Computed values

Within AM05, Cu12Ga3Ge (Fmm2) (+1% biaxial strain in the (100) plane) is found to have a DOS within ~0.4 eV of EF of 0.299 states/eV per atom. calcium manganese nitride (Ca₃Mn₂N₄) (C2/m) (without spin polarization) was studied in SOGGA, where its DOS within ~0.4 eV of EF equals 0.518 states/eV per atom. Fe₄ZnGa intermetallic (C2/m) (120° spin spiral) was studied in DFT (LDA), where its DOS within ~0.4 eV of EF equals 1.095 states/eV per atom, its largest atomic spin magnetic moment equals 1.792 μ_B and its energy referenced to the calculation started from parallel spins equals 122.4 meV per Fe atom. Within DFT (LDA), strontium magnesium platinum silicide (SrMg₂Pt₄Si₄) (I4̄2m) (5 GPa) is found to have a DOS within ~0.4 eV of EF of 0.279 states/eV per atom. MoNi9Bi2 (P4/mmm) was studied in DFT (LDA), where its DOS within ~0.4 eV of EF equals 0.938 states/eV per atom. Within DFT-r2SCAN, titanium cobalt germanide (TiCo₆Ge₆) (P6/mmm) (uniaxial ε_[0001] = -2.25%, ε⊥ = 0) is found to have a DOS within ~0.4 eV of EF of 0.580 states/eV per atom, a strain energy of 9.080 meV/atom and a uniaxial stress (tension positive) of -10.54 GPa. Within BEEF-vdW, Ti2NbSnS8 (P2/m) (on the lattice of Hf2NbSnS8) is found to have a DOS within ~0.4 eV of EF of 0.375 states/eV per atom. hafnium tantalum tungsten oxide (HfTaW₂O₈) (C2/m) was studied in DFT-PBEsol (remark: doubtful: the cells may be in different spin or electronic states, so their differences needn't come from the stated change), where its DOS within ~0.4 eV of EF equals 0.527 states/eV per atom. Within DFT-HSE06, barium hafnium zirconium antimonide (Ba₃HfZr₂Sb₆) (C2/m) is found to have a DOS within ~0.4 eV of EF of 0.170 states/eV per atom. Within DFT-PBEsol, WFePt₆ intermetallic (P4/mmm) is found to have a DOS within ~0.4 eV of EF of 0.935 states/eV per atom, a Hill shear modulus of 110.6 GPa, a modulus of elasticity (Hill average) of 293.2 GPa, a maximum zone-centre phonon frequency ω_max of the modelled cell of 191.9 cm^-1, a largest atomic spin magnetic moment of 3.182 μ_B and a Poisson's ratio (Voigt–Reuss–Hill average) of 0.326. Nb₃Mo₁₃ intermetallic (Amm2) ((001) plane strained biaxially by -1.6%) was studied in DFT-r2SCAN, where its DOS within ~0.4 eV of EF equals 0.517 states/eV per atom, its strain energy equals 10.08 meV/atom and its average in-plane normal stress (+ tensile, − compressive) equals -6.816 GPa. Within AM05, rubidium lithium nickel fluoride (Rb₂LiNiF₆) (Fm3̄m) (AFM stacking of FM (111) layers) is found to have a DOS within ~0.4 eV of EF of 0.321 states/eV per atom and a largest atomic spin magnetic moment of 0.767 μ_B. Within optB88-vdW, TiZr₂Ru₄Ge₂Si₂ (Immm) is found to have a DOS within ~0.4 eV of EF of 0.676 states/eV per atom. Within DFT-r2SCAN, CrInAl₂ intermetallic (I4/mmm) is found to have a DOS within ~0.4 eV of EF of 0.288 states/eV per atom and a largest atomic spin magnetic moment of 3.003 μ_B. NpBi₂ intermetallic (Cmce) was studied in DFT (LDA), where its DOS within ~0.4 eV of EF equals 2.650 states/eV per atom, its spin polarization near EF equals 84.20 % and its largest atomic spin magnetic moment equals 3.732 μ_B. Within DFT-r2SCAN, Rh5Mn (P4/mmm) is found to have a DOS within ~0.4 eV of EF of 1.122 states/eV per atom and a largest atomic spin magnetic moment of 3.370 μ_B. MgZrNi₂ intermetallic (Fm3̄m) was studied in AM05, where its DOS within ~0.4 eV of EF equals 0.744 states/eV per atom. SrCa₂Pt₉ intermetallic (R3̄m) was studied in DFT-PBEsol, where its DOS within ~0.4 eV of EF equals 0.578 states/eV per atom. nickel cobalt gold selenide (Ni₂CoAuSe₈) (C2/m) was studied in optPBE-vdW, where its DOS within ~0.4 eV of EF equals 0.491 states/eV per atom. Hf2Ti2In2AlGa (Pmm2) was studied in DFT-PBEsol, where its DOS within ~0.4 eV of EF equals 0.735 states/eV per atom. FeO (P63/mmc) (spins parallel) was studied in LDA+U, where its DOS within ~0.4 eV of EF equals 0.523 states/eV per atom, its spin polarization near EF equals -96.71 % and its largest atomic spin magnetic moment equals 3.789 μ_B. Experiment gives FeO (Fm-3m) an ordered moment of 4.03 μB (for Fe, for the composition Fe₀.₉₉O, at 8 K, by neutron diffraction, on a powder). Within BLYP, Sc₅Ni intermetallic (P6₃/mmc) is found to have a DOS within ~0.4 eV of EF of 1.681 states/eV per atom. Within DFT-PBEsol, Ti2Mn3Au (P63/mmc) is found to have a DOS within ~0.4 eV of EF of 1.010 states/eV per atom, a Hill shear modulus of 71.20 GPa, a modulus of elasticity (Hill average) of 192.5 GPa, an elastic constant C11 of 329.7 GPa, an elastic constant C12 of 182.2 GPa and an elastic constant C13 of 157.3 GPa. Within r²SCAN+rVV10, iron lead telluride (Fe₃PbTe₂) (P6₃/mmc) is found to have a DOS within ~0.4 eV of EF of 0.626 states/eV per atom, a spin polarization near EF of -52.16 % and a largest atomic spin magnetic moment of 3.042 μ_B. Within DFT-HSE06, CrRh12Zn3 (P4/mmm) (on the lattice of CrPt12Zn3) is found to have a DOS within ~0.4 eV of EF of 0.716 states/eV per atom, a spin polarization near EF of 11.23 % and a largest atomic spin magnetic moment of 3.267 μ_B. Within DFT-PBEsol, manganese(II) selenide (Cmcm) (remark: not the ground state; doubtful: it relaxed to a cell whose proportions differ from the given one's by over 8%) is found to have a DOS within ~0.4 eV of EF of 0.769 states/eV per atom, a spin polarization near EF of -9.33 % and a largest atomic spin magnetic moment of 3.622 μ_B. Pd₃Ni₃Ag₂AuSn₆ (R3) ((101̄0) plane strained biaxially by +1%) was studied in DFT-r2SCAN, where its DOS within ~0.4 eV of EF equals 0.337 states/eV per atom, its strain energy equals 1.923 meV/atom and its average in-plane normal stress (+ tensile, − compressive) equals 1.687 GPa. Sn4S6TeSe (Pm) was studied in vdW-DF2, where its DOS within ~0.4 eV of EF equals 0.295 states/eV per atom. Within revTPSS, MnRh2WO8 (Cmmm) is found to have a DOS within ~0.4 eV of EF of 0.411 states/eV per atom, a spin polarization near EF of 20.49 % and a largest atomic spin magnetic moment of 2.800 μ_B. V₂PtAuNi₈ intermetallic (P4̄m2) was studied in vdW-DF-cx, where its DOS within ~0.4 eV of EF equals 1.024 states/eV per atom. Within DFT-PBEsol, strontium tantalum titanium oxide (Sr₃Ta₂TiO₉) (P3̄m1) (under uniaxial strain of -0.8% in the [112̄0] direction) is found to have a DOS within ~0.4 eV of EF of 0.218 states/eV per atom, a strain energy of 0.630 meV/atom and a uniaxial stress (tension positive) of -1.787 GPa. Within DFT-PBEsol, tungsten disilicide (Pnma) is found to have a DOS within ~0.4 eV of EF of 0.105 states/eV per atom.